When HgCu2SiTe4 (I-42m) is measured, a = 6.092, c = 11.831 Å (tetragonal) and the density is 6.5416 g/cm³ (tetragonal, calculated from X-ray cell). Calculations on stannite-type HgCu$_{2}$SiTe$_{4}$ with r2SCAN yield a cell parameter a of 6.153 angstrom, a lattice parameter c of 11.84 angstrom, a crystal density of 6.417 g/cm3, an average distance from each atom to its closest neighbor of 2.596 angstrom and an average distance from Cu to its 4 nearest neighbors of 2.571 angstrom.
With r2SCAN, we obtain for GaInCa$_{6}$O$_{2}$ [Fm-3m, no. 225] (P = 2 GPa) a cell parameter a of 9.523 angstrom, a crystal density of 3.515 g/cm3, an average distance from each atom to its closest neighbor of 2.578 angstrom, a minimum first-shell distance around Ca of 2.381 angstrom, a first-shell Ca bond distance (max.) of 2.381 angstrom and a (V − V$_{0}$)/V$_{0}$ of -3.325 %.
With r2SCAN, we obtain for SiGe [R-3m] a cell parameter a of 3.927 angstrom, a lattice parameter c of 38.48 angstrom, a crystal density of 3.906 g/cm3, an average distance from each atom to its closest neighbor of 2.394 angstrom, a minimum first-shell distance around Ge of 2.403 angstrom and a first-shell Ge bond distance (max.) of 2.446 angstrom.
Calculations on Ga$_{2}$In$_{2}$AsP$_{3}$ [R3m, no. 160] (P = 2 GPa) with r2SCAN yield a cell parameter a of 3.998 angstrom, a lattice parameter c of 40.15 angstrom, a crystal density of 4.813 g/cm3, an average distance from each atom to its closest neighbor of 2.368 angstrom, a minimum first-shell distance around P of 2.179 angstrom and a first-shell P bond distance (max.) of 2.437 angstrom.
In experiments on CdI2 (α), the density is 5.67 g/cm³. Calculations on CdI2 [R-3m] with r2SCAN+rVV10 yield a cell parameter a of 4.248 angstrom, a lattice parameter c of 20.74 angstrom, a crystal density of 5.630 g/cm3, an average distance from each atom to its closest neighbor of 2.995 angstrom and an average distance from Cd to its 6 nearest neighbors of 2.995 angstrom.
With r2SCAN, we obtain for Ga$_{2}$In$_{5}$Sb$_{5}$As$_{2}$ [R3m, no. 160] (P = 3 GPa) a cell parameter a of 4.381 angstrom, a lattice parameter c of 75.51 angstrom, a crystal density of 5.843 g/cm3, an average distance from each atom to its closest neighbor of 2.650 angstrom and a mean Sb-site bond distance (CN = 4) of 2.719 angstrom.
In experiments on unstrained CrSi2 (C40 type, P6222), a = 4.431 Å (298 K). In experiments on unstrained CrSi2 (C40, P6222), the density is 4910 kg/m³. Calculations on C40 chromium disilicide [P6$_{2}$22, no. 180] (+3% uniaxial strain parallel to [11-20]) with HSE06 yield a cell parameter a of 4.376 angstrom, a lattice parameter c of 6.238 angstrom, a crystal density of 5.129 g/cm3, an average distance from each atom to its closest neighbor of 2.431 angstrom, a minimum first-shell distance around Si of 2.421 angstrom and a first-shell Si bond distance (max.) of 2.577 angstrom.
Calculations on Cu$_{2}$PtSc [P4/mmm, no. 123] (P = 10 GPa) with r2SCAN yield a cell parameter a of 3.774 angstrom, a lattice parameter c of 3.870 angstrom, a crystal density of 11.06 g/cm3, an average distance from each atom to its closest neighbor of 2.669 angstrom and a mean Cu-site bond distance (CN = 12) of 2.692 angstrom.
With r2SCAN, we obtain for Bi$_{4}$Ga$_{4}$CdTe [R3m, no. 160] (+1.5% isotropic strain within the (11-20) plane) a cell parameter a of 4.556 angstrom, a lattice parameter c of 56.37 angstrom, a crystal density of 6.746 g/cm3, an average distance from each atom to its closest neighbor of 2.760 angstrom, a minimum first-shell distance around Cd of 2.860 angstrom and a first-shell Cd bond distance (max.) of 2.899 angstrom.
Calculations on Ta8Al [I4/mmm] (+0.5% biaxial strain in the (001) plane) with r2SCAN yield a cell parameter a of 9.728 angstrom, a lattice parameter c of 3.404 angstrom, a crystal density of 15.20 g/cm3, an average distance from each atom to its closest neighbor of 2.844 angstrom, a minimum first-shell distance around Al of 2.845 angstrom and a first-shell Al bond distance (max.) of 2.845 angstrom.
Calculations on Al$_{2}$PAs [P3m1, no. 156] (P = 1 GPa) with r2SCAN yield a cell parameter a of 3.917 angstrom, a lattice parameter c of 6.441 angstrom, a crystal density of 3.102 g/cm3, an average distance from each atom to its closest neighbor of 2.386 angstrom, a minimum first-shell distance around Al of 2.370 angstrom and a first-shell Al bond distance (max.) of 2.452 angstrom.
Experiment gives SnPdHf (F-43m) a = 6.299 Å (diffraction). With r2SCAN, we obtain for half-Heusler SnPdHf a cell parameter a of 6.318 angstrom, a crystal density of 10.63 g/cm3, an average distance from each atom to its closest neighbor of 2.736 angstrom, a minimum first-shell distance around Pd of 2.736 angstrom and a first-shell Pd bond distance (max.) of 2.736 angstrom.